Computed values

At the PBEsol level, In₂Au₂Pd in P3̄m1 (remark: without LO-TO splitting) shows an ω_max(Γ) of 157 cm⁻¹.

At the PBEsol level, Ag2ZnSiS4 in I-4 (remark: without LO-TO splitting) shows an ω_max(Γ) of 486 cm⁻¹.

According to PBEsol, Mg₆Hf₂ZrIn₃ in C2/m (external pressure of 2 GPa) (remark: without LO-TO splitting) has an ω_max(Γ) of 302 cm⁻¹.

According to r2SCAN, MgSc₂C in R3̄m (using the MgSc₂O cell parameters) (remark: without LO-TO splitting) has an ω_max(Γ) of 535 cm⁻¹.

At the PET-OMat-S (machine-learned potential) level, IrPdSi₂ in Pmc2₁ (remark: without LO-TO splitting) shows an ω_max(Γ) of 411 cm⁻¹.

According to r2SCAN, PtPdAgSb in F-43m (remark: without LO-TO splitting) has an ω_max(Γ) of 146 cm⁻¹.

At the MACE-MPA-0 (machine-learned potential) level, Zr₂ZnIn in I4/mmm (remark: without LO-TO splitting) shows an ω_max(Γ) of 184 cm⁻¹.

According to HSE06, Ti₅W in P1̄ (remark: without LO-TO splitting) has an ω_max(Γ) of 269 cm⁻¹.

At the HSE06 level, NiAs-type SnCu ((101̄0) biaxial strain, ε = +2.4%) (remark: without LO-TO splitting) shows an ω_max(Γ) of 199 cm⁻¹.

According to PET-MAD-S 1.6 (machine-learned potential), Mg₃Zn₂Se₅ in I4̄m2 (remark: without LO-TO splitting) has an ω_max(Γ) of 344 cm⁻¹.

According to r2SCAN, YCuSSe in P3m1 (remark: without LO-TO splitting) has an ω_max(Γ) of 321 cm⁻¹.

At the HSE06 level, FeGa in P6/mmm (remark: without LO-TO splitting) shows an ω_max(Γ) of 314 cm⁻¹.

At the PET-MAD-S 1.6+D3(BJ) (machine-learned potential) level, corundum-type In₂S₃ ((101̄0) biaxial strain, ε = -0.5%) (remark: without LO-TO splitting) shows an ω_max(Γ) of 357 cm⁻¹. When unstrained In2S3 (beta, I41/amd) is measured, the highest zone-centre phonon is 368 cm⁻¹ (300 K, Raman).

At the r2SCAN level, MgPb₂Sn₂Se₅ in R3m (remark: without LO-TO splitting) shows an ω_max(Γ) of 232 cm⁻¹.

At the SevenNet-0 (machine-learned potential) level, CaCu2SiSe4 in I-42m (remark: doubtful: it relaxed to a cell whose proportions differ from the given one's by over 8%; without LO-TO splitting) shows an ω_max(Γ) of 384 cm⁻¹.

According to r2SCAN, Sr₃La₂O₆ in I4/mmm (remark: without LO-TO splitting) has an ω_max(Γ) of 592 cm⁻¹.